| crystal | symmetry | system | method | E_vac − E_CBM [eV] | measured |
|---|---|---|---|---|---|
| MoTe2 (molybdenum ditelluride) | Cmce, no. 64 | (001) face, outermost layer Te, subsurface Mo, pattern: 2 of 2 that end so, from the bulk band edges | r2SCAN+rVV10 | 4.01 | MoTe2 (P63/mmc): electron affinity = 4.14 eV (film, 5.6 nm, UPS valence edge combined with the Tauc gap) |
| suredaite (PbS3Sn) | - | (101) face, outermost layer Pb, subsurface half a plane of S, S, PbS and Sn, from the bulk band edges | DFT-HSE06 | 3.16 | - |
| KC6HO4Cl2·2H2O (011) surface | P21/c, no. 14 | outermost layer H (out of CHO), subsurface O (out of CHO), H2Cl (out of C2H2OCl), H, half a plane of O, C2O (out of C2H2OCl), HO, CH (out of CHO), C, 2 O, HO, C2HCl, CO (out of CHO) and KO, from the bulk band edges | DFT-HSE06 | 4.14 | - |
| clinocervantite (diantimony tetroxide) | - | (111) face, outermost layer O, subsurface O, O and SbO, from the bulk band edges | DFT-HSE06 | 4.26 | - |
| As2Ba2S5 (100) surface | Pca21, no. 29 | outermost layer S (out of AsS), subsurface As (out of AsS), S, S, Ba2S, As2S, S, Ba2S, S, S, AsS, AsS, S, S, Ba2S, S, As2S, Ba2S, S, S, AsS, AsS and S, from the bulk band edges | r2SCAN+rVV10 | 3.89 | - |
| K2O26PdS8 (-111) surface | P-1, no. 2 | outermost layer half a plane of O, subsurface O, from the bulk band edges | DFT-HSE06 | 5.07 | - |
| S4Se4SiV4 (110) surface | F-43m, no. 216 | outermost layer half a plane of Se2S2, subsurface V, V2SiSe2S2, V and Se2S2, from the bulk band edges | DFT-r2SCAN | 5.06 | - |
| Rh2O3 | Pbcn | (100) surface, ending in O over Rh, from the bulk band edges | DFT-HSE06 | 3.24 | - |
| ordered Hg0.5Zn0.5S (001) surface | P-4m2, no. 115 | outermost layer half a plane of Hg, subsurface S, from the bulk band edges | DFT-HSE06 | 4.40 | - |
| BaNi2O8P2 (0001) surface | R-3, no. 148 | outermost layer half a plane of Ba, subsurface O, from the bulk band edges | DFT-HSE06 | 0.15 | - |
| Ga4O9Sr3 (001) surface | P-1, no. 2 | outermost layer GaO, subsurface O, from the bulk band edges | DFT-HSE06 | 2.36 | - |
| Np(P2S6)2 | I41/a | (101) surface, ending in 2 S over S and P, from the bulk band edges | DFT-r2SCAN | 5.57 | - |
| Na3As (sodium arsenide) | P63/mmc, no. 194 | (10-11) face, outermost layer Na, subsurface 2 Na, from the bulk band edges | DFT-HSE06 | 2.13 | - |
| Co2O11Se2V2 (102) surface | P21/m, no. 11 | outermost layer O, subsurface O, 3 O, O4Se, Co2V2O2 and Se, from the bulk band edges | DFT-HSE06 | 4.34 | - |
| Ba3O9TiWZn (10-10) surface | P63mc, no. 186 | outermost layer half a plane of Ba2Zn2, subsurface O, from the bulk band edges | DFT-r2SCAN | 1.45 | - |
| ordered Cd0.875Zn0.125Te (210) surface | F-43m, no. 216 | outermost layer 2 Te (out of 3 Te), subsurface Cd3Zn, from the bulk band edges | r2SCAN+rVV10 | 4.66 | - |
| RuSSe (110) surface | P213, no. 198 | outermost layer S, subsurface Ru2SeS, from the bulk band edges | DFT-HSE06 | 4.45 | - |
| AgLaO2 (11-20) surface | P63/mmc, no. 194 | outermost layer AgLaO2, subsurface AgLaO2, from the bulk band edges | DFT-HSE06 | 0.99 | - |
| BaZnO2 | Cmcm | (100) surface, ending in BaZnO2 over BaZnO2, from the bulk band edges | DFT-r2SCAN | 1.41 | - |
| CaAgVO4 | Pnma | (001) surface, ending in half a plane of O over half a plane of O, Ag, V, 2 O, Ca, Ca, 2 O, V, Ag and 2 O, from the bulk band edges | DFT-r2SCAN | 4.02 | - |
| CaMn2As2 | P-3m1 | (10-11) surface, ending in Mn over As, from the bulk band edges | DFT-r2SCAN | 2.97 | - |
| B-gadolinia (100) surface | - | outermost layer GdO, subsurface O, from the bulk band edges | DFT-HSE06 | -0.13 | Gd2O3 (Ia-3): electron affinity = 2.5 eV |
| Au3Sb4Y3 (100) surface | I-43d, no. 220 | outermost layer half a plane of Y2Au2, subsurface 2 Sb, from the bulk band edges | DFT-HSE06 | 3.75 | - |
| C10H14CdN4O4 (011) surface | P-1, no. 2 | outermost layer H, subsurface H (out of NH2), C, C (out of CN), C, H, N (out of CN), NH (out of NH2), H and C, from the bulk band edges | DFT-HSE06 | 0.10 | - |